Computed values

r²SCAN with HSE06 band edges run on α-silicon nitride, aluminum in an interstitial position, in the growth that favours it most finished: defect formation energy E^f for a mid-gap Fermi level = 5.25 eV
r2SCAN run on AlMo4S8 (space group F-43m), (111) surface, ending in Mo over 3 S finished: vacuum work function = 3.41 eV
HSE06 run on hexagonal gallium nitride, complex formed by beryllium on the gallium site and cadmium on the gallium site finished: binding energy of the complex ((Be_Ga-Cd_Ga)^- formed from Be_Ga^- + Cd_Ga^0, energy cost of separating the pair) = 0.34 eV, binding energy of the complex ((Be_Ga-Cd_Ga)^2- formed from Be_Ga^- + Cd_Ga^-, energy cost of separating the pair) = -0.37 eV
r²SCAN+U run on orthorhombic Cs2CoO3(001) surface (space group Cmce, No. 64), CsO-terminated, with CsO and Co beneath finished: outward shift δz of outer O atoms with respect to mid-slab = -0.06 Å, outward shift δz of outer Cs atoms with respect to mid-slab = -0.07 Å
HSE06 run on zincblende gallium arsenide (space group F-43m, No. 216), indium on the gallium site finished: total magnetisation (charge state 0) = 0 μB
r2SCAN run on Ga0.75Cu0.25N (space group P63mc, No. 186), statistically disordered mixed crystal finished: mean absolute spin magnetic moment within Cu atomic spheres = 0.56 μB, mean absolute spin magnetic moment within N atomic spheres = 0.15 μB
r²SCAN+rVV10 run on orthorhombic GeTaS3(100) surface (space group Pnma, No. 62), Ge-terminated, with S beneath finished: vacuum work function = 4.73 eV
HSE06 run on BeGeAsP (space group I212121), (001) surface, ending in half a plane of As over BeGe, from the bulk band edges finished: valence band maximum below the vacuum level = 5.69 eV
r²SCAN+rVV10 run on Ga0.933Mn0.067Sb (space group F-43m, No. 216), statistically disordered mixed crystal finished: formation energy per atom = -0.18 eV/atom
r²SCAN with HSE06 band edges run on Sm2CoScO6 (space group P21/c), Zr on Sc's site (remark: further charges may be stable) finished: unpaired electron number in the q = +1 state = 0.00, unpaired electron number in the q = 0 state = 1
r²SCAN with HSE06 band edges run on monoclinic TiSi2O6 (space group C2/c, No. 15), antisite silicon on the titanium sublattice finished: no-phonon line energy for electron trapping by the defect in charge state +1 = 4.04 eV, lattice reorganization energy λ (e⁻ capture, initial q = +1) = 1.49 eV, average phonon energy for electron capture in charge state +1 = 83 meV, lower bound on the HR factor for electron capture at charge +1 = 17.9, classical energy barrier to non-radiative electron capture by the defect in charge state +1 = 1.10 eV, emission peak energy for radiative electron capture in charge state +1 = 2.55 eV
r²SCAN with HSE06 band edges run on AgPbAsS3 (space group P21/c), interstitial H finished: no-phonon line energy for electron trapping by the defect in charge state 0 = 1.07 eV, lattice reorganization energy λ (e⁻ capture, initial q = 0) = 0.78 eV
r2SCAN run on triclinic lithium sodium carbonate (NaLiCO3) (space group P1, No. 1), (001) facet, Na-terminated, with O beneath, from the bulk band edges finished: CBM depth below vacuum = -0.45 eV
r2SCAN run on monoclinic Ni3Sn(PO4)4(010) surface (space group Pm, No. 6), terminated by 2 O, with Ni2P2O4 beneath finished: vacuum work function = 7.85 eV
r²SCAN with HSE06 band edges run on pyrochlore yttrium pyrogermanate (space group Fd-3m, No. 227), yttrium vacancy finished: unpaired electron number in the q = +3 state = 0.00, unpaired electron number in the q = 0 state = 1, unpaired electron number in the q = -1 state = 0.00, unpaired electron number in the q = -2 state = 1, unpaired electron number in the q = -3 state = 0.00
HSE06 run on In1.25Ga0.75O3 (space group R-3c, No. 167), statistically disordered mixed crystal finished: calculated band gap including spin-orbit coupling = 3.08 eV, calculated minimum vertical gap between the valence and conduction bands = 3.29 eV, calculated band-gap bowing = 1.54 eV
r²SCAN with HSE06 band edges run on monoclinic YBS3O12 (space group C2/c, No. 15), zirconium on the yttrium site, in the growth that favours it most finished: defect formation energy E^f for a mid-gap Fermi level = 1.61 eV
r2SCAN run on orthorhombic RhGa3(111) surface (space group Cmcm, No. 63), Ga-terminated, with Ga and Ga beneath finished: surface energy γ = 1.05 J/m2
r2SCAN run on tetragonal BeCdGe2As4(001) surface (space group I-4, No. 82), terminated by a half-occupied layer of CdGe, with 2 As beneath, from the bulk band edges finished: CBM depth below vacuum = 3.73 eV
r2SCAN run on ZnS (space group F-43m), Ag migration by the interstitial mechanism, zinc-blende, charge +1 finished: Em (3D) = 0.27 eV
HSE06 run on CaAl2Ga2O7 (space group C2/c), random alloy finished: calculated band gap = 5.06 eV
HSE06 run on beta-gallium oxide, magnesium on the gallium site, site 4i at 0.34 0 0.19 (remark: further charges may be stable) finished: E(+/0) - E_VBM = 0.40 eV, E_CBM - E(+/0) = 3.81 eV, E(0/−) - E_VBM = 0.81 eV, E_CBM - E(0/−) = 3.40 eV [experimental value: Ga2O3 (β, C2/m): defect level above the valence band 1.05 eV (for Mg, acceptor, peak specific to Mg doping, approximate, PICTS)]
r2SCAN run on rhombohedral chromium(III) selenide finished: mean atomic volume = 20.5 Å³/atom [experimental value: volume 19.49 Å³/atom (diffraction)]
r2SCAN run on tetragonal beta-bismuth oxide(110) surface, O-terminated, with Bi beneath finished: energy of occupied surface states above the valence band maximum = 0.16 eV, isotropic surface stress f (tensile positive) = 0.0 N/m
HSE06 run on monoclinic HZO (HfZrO4) (space group Pc, No. 7), complex formed by lanthanum on the zirconium site and tantalum on the hafnium site, an ordered alloy (remark: the host may rearrange around La_Zr–Ta_Hf(+2); the host may rearrange around La_Zr(+1)) finished: binding energy of the complex ((La_Zr-Ta_Hf)^2+ formed from La_Zr^+ + Ta_Hf^+, energy cost of separating the pair) = 0.05 eV
r²SCAN+rVV10 run on AgInSeS (space group I-42d, No. 122), statistically disordered mixed crystal finished: mean atomic volume = 25.8 Å³/atom
r2SCAN run on tetragonal ScNiC2 (space group P4/nmm, No. 129), neutral scandium vacancy, Sc-rich finished: change in total magnetic moment = 0.0 μB
r2SCAN run on SrMo6Se4S4 (space group P1), (100) surface, ending in Se over Mo finished: vacuum work function = 5.35 eV
DD-RSH-CAM run on monoclinic Cu3GaAl2Se6 (space group C2, No. 5), copper vacancy, site 2b at 0 0.25 0.5 finished: E(0/−) - E_VBM = 0.08 eV, E_CBM - E(0/−) = 2.51 eV
r²SCAN+rVV10 run on rhombohedral CrTi3Te8 (space group R-3m, No. 166) finished: vertical distance between the top and bottom atoms of a layer = 3.45 Å, interlayer distance in the bulk crystal = 6.85 Å, shortest interatomic distance between layers = 4.06 Å
HSE06 run on Mg2CdZn2Te5 (space group I-4m2), (100) surface, ending in Mg2CdZn2Te5 over Mg2CdZn2Te5, from the bulk band edges finished: CBM depth below vacuum = 3.55 eV
r²SCAN with HSE06 band edges run on monoclinic Bi14O16(SeO4)5 (space group C2, No. 5), fluorine on the oxygen site, site 4c at 0.23 0.22 0.31, in equilibrium with the phases into which the crystal would decompose finished: defect formation energy at the valence band maximum (q = +1) = -1.46 eV, defect formation energy at the valence band maximum (q = 0) = 1.13 eV, defect formation energy at the valence band maximum (q = -1) = 2.20 eV